formula; symmetry; system; functional; result; measured
monoclinic Ba2Bi2O7; C2/m; biaxially strained by -2.4% in the (010) plane; evGW0@r²SCAN; calculated min. direct gap 3.452 eV; -
cubic Be3HgS4; P-43m; in the Be3HgSe4 lattice; HSE; "calculated min. direct gap 3.000 eV; directionally averaged hole effective mass (harmonic mean) 0.484 m₀; Voigt–Reuss–Hill shear modulus 33.75 GPa; polycrystalline Young's modulus (Hill) 79.98 GPa; elastic modulus C11 84.52 GPa; elastic modulus C12 21.23 GPa"; -
tetragonal CuPS3; P4_2/mnm; -; HLE16; calculated min. direct gap 1.752 eV; band gap = 2.2 eV (298 K, UV-vis diffuse reflectance)
InTaO4; P1; -; HSE; calculated min. direct gap 4.607 eV; -
trigonal NaAgCdSeS; P3m1; +1.5% uniaxial strain parallel to [1-100]; HSE; calculated min. direct gap 0.687 eV; -
orthorhombic Na2SeO4; Cmcm; +1.5% [010] uniaxial strain, lateral dimensions fixed; HSE06@PBE; calculated min. direct gap 5.595 eV; -
monoclinic CaSnI4; C2/m; -; HSE; "calculated min. direct gap 2.921 eV; directionally averaged hole effective mass (harmonic mean) 0.602 m₀"; -
C2H6Hg; P21/c; at 0.5 GPa; HSE06+D3; calculated min. direct gap 5.353 eV; -
tetragonal CS2; P4_2/mnm; at p = 2 GPa; HSE; calculated min. direct gap 3.335 eV; -
monoclinic N; C2/c; at p = 4 GPa; HSE06+D3; "calculated min. direct gap 9.204 eV; directionally averaged hole effective mass (harmonic mean) 3.320 m₀"; N2 (Pa-3): optical gap = 8.5 eV (film, 6 K, VUV absorption)
In7AlSb8; Amm2; -1% uniaxial strain along [010]; HSE; "calculated min. direct gap 0.503 eV; ΔE vs. the undeformed cell 0.721 meV/atom; uniaxial stress σ (positive in tension) -0.677 GPa"; -
monoclinic benzene (C6H6); P21/c; -; DD-r²SCANH; calculated min. direct gap 7.186 eV; -